Within r2SCAN meta-GGA, tetragonal Ca5Ni3 [I4/mcm] is found to have a density ρ of 3.17 g cm⁻³, a formation energy with respect to competing phases of 93 meV atom⁻¹, a cohesive energy of the solid of 3.05 eV/atom and a total DOS at the Fermi energy of 0.61 per eV per atom.
Within r2SCAN meta-GGA, rhombohedral CeThN2 [R-3m] is found to have a cell volume per atom of 17.1 Å³/atom.
Within G₀W₀@HSE06 with spin-orbit coupling, Hf3AsN [Cmcm] is found to have an E_inv (G0W0, negative for inverted bands) of 0.11 eV and an energy margin of the class assignment at the G0W0 level of 0.11 eV.
Within r2SCAN meta-GGA, rhombohedral BiNi2ScO6 [R3] is found to have a shear elastic modulus of 76 GPa and an elastic modulus of 199 GPa.
a tetragonal ZrMn4Ni15(100) slab [P4/mmm] was studied in r2SCAN meta-GGA, where its surface energy γ equals 2.40 J m⁻².
orthorhombic La3AlO6 [Cmc2_1] was studied in r2SCAN, Reuss's bound at 300 K, where its bulk modulus (Reuss bound) at room temperature calculated with r²SCAN equals 117.2 GPa.
hexagonal Cu3Zn [P-6m2] was studied in r2SCAN meta-GGA, where its bulk modulus equals 146 GPa.
monoclinic MnBO3 [C2/c] was studied in HSE06 hybrid DFT, where its cell volume per atom equals 9.1 Å³/atom.
triclinic nickel metavanadate was studied in r2SCAN+U (remark: the magnetic order is undecided), where its maximum atomic magnetic moment μ_max equals 1.67 μB, its magnetic polarization J equals 0.24 T and its FM stabilisation energy against the most favourable competing order equals -1 meV per magnetic atom.
Within r2SCAN meta-GGA, an orthorhombic Hf5Co(001) slab [Cmcm] (non-spin-polarized) is found to have a surface energy γ of 1.99 J m⁻².
monoclinic Mg2AsF [P2_1/m] was studied in r2SCAN meta-GGA, where its density ρ equals 3.48 g cm⁻³, its formation energy with respect to competing phases equals 142 meV atom⁻¹ and its cohesive energy of the solid equals 3.58 eV/atom.
Within HSE06 fit to orders, rhombohedral chromium(III) fluoride [R-3c] (transition: Néel) is found to have a T_N^MF (HSE06, energy mapping) of 35 K, a Curie-Weiss temperature from HSE06 energy mapping of -32 K, a spin-wave bandwidth (HSE06, total-energy mapping) of 6 meV and a spin-wave velocity (HSE06, total-energy mapping) of 2.1 km s⁻¹. When it is measured, the Curie-Weiss temperature is -124 K.
Within r2SCAN meta-GGA, Fe2Ir3 [I4/mmm] is found to have an E_f of -0.12 eV/atom.
GdH2 [Fm-3m] was studied in r2SCAN meta-GGA, where its E_f equals -0.74 eV/atom. In the lab, it shows a formation enthalpy of -0.658 eV/atom (298 K).
Fe3Au [Pm-3m] was studied in r2SCAN meta-GGA, where its E_f equals 0.10 eV/atom.
lizardite (Mg3Si2O5(OH)4) [P31m] was studied in r2SCAN meta-GGA, where its net spin moment equals 0.00 Bohr magnetons per atom.
an orthorhombic Zr3Te4(010) slab [Cmmm] was studied in r2SCAN meta-GGA, where its surface energy γ equals 0.21 J m⁻².
C6H7O2N3 [P212121] was studied in r2SCAN+D4, where its shear elastic modulus equals 9 GPa and its elastic modulus equals 23 GPa.
cubic ordered Cd0.25Zn0.75Se [P-43m] was studied in HSE06 hybrid DFT, where its elastic modulus equals 65.3 GPa, its shear elastic modulus equals 25 GPa and its bulk modulus B equals 59 GPa.
orthorhombic strontium lutetium oxide [Pnma] was studied in r2SCAN meta-GGA, where its net spin moment equals 0.00 Bohr magnetons per atom.
delafossite copper scandium oxide [R-3m] was studied in r2SCANh, where its calculated smallest direct band-gap energy E_g,dir equals 3.29 eV, its density ρ equals 4.60 g cm⁻³ and its formation energy with respect to competing phases equals 0 meV atom⁻¹. As measured, it has an optical gap of 3.88 eV (3-layer polytype, powder, UV-vis absorption spectra).
trigonal lithium hexafluoroiridate(IV) [P-31m] was studied in r2SCAN meta-GGA, where its calculated VBM–CBM gap equals 0.57 eV.
Within r2SCAN meta-GGA, a monoclinic BaW2O6(112) slab [C2/m] is found to have a surface energy γ of 0.74 J m⁻².
Within r2SCAN meta-GGA, monoclinic Rb2GeS3 [C2/m] is found to have a density ρ of 3.03 g cm⁻³, a formation energy with respect to competing phases of -29 meV atom⁻¹ and a cohesive energy of the solid of 3.49 eV/atom.
Within r2SCAN meta-GGA, tetragonal MgFePt6 [P4/mmm] is found to have a shear elastic modulus of 89 GPa and an elastic modulus of 236 GPa.
Within r2SCAN meta-GGA, trigonal BaSrSiO4 [P-3m1] is found to have a cell volume per atom of 15.6 Å³/atom.
orthorhombic Ca2HfO4 [Pbam] was studied in r2SCAN meta-GGA, where its net spin moment equals 0.00 Bohr magnetons per atom.
monoclinic Zr8Co2N [C2/m] was studied in PBEsol+DMFT at 600 K with a fixed double counting, paramagnetic, where its PM-state E_gap (DMFT) equals 0.0 eV, its mass enhancement m*/m from DFT+DMFT equals 1.05, its DMFT electronic specific heat coefficient per formula unit equals 29.4 mJ/(mol K²), its maximum instantaneous local moment along a single axis (DMFT) equals 1.43 μB and its largest persistent on-site moment along one axis in the paramagnetic DMFT solution equals 0.11 μB.
Fe5Ni2 [C2/m] was studied in r2SCAN meta-GGA, where its net spin moment equals 2.21 Bohr magnetons per atom.
Within r2SCAN meta-GGA, a hexagonal tricopper silicide(21-30) slab [P6_3/mmc] is found to have a work function φ of 4.62 eV.
Within the relaxation of a second structure type (r2SCAN+rVV10), Al2GeTe [I-42d] is found to have a DFT bandgap difference (α-NaFeO2 type minus original structure) of -1.30 eV and a V(α-NaFeO2 type)/V(original phase) − 1 of -20.6 %.
aluminum antimonide was studied in r2SCAN+rVV10, where its cell volume per atom equals 29.2 Å³/atom. In experiments on it, the volume is 28.86 Å³/atom (diffraction).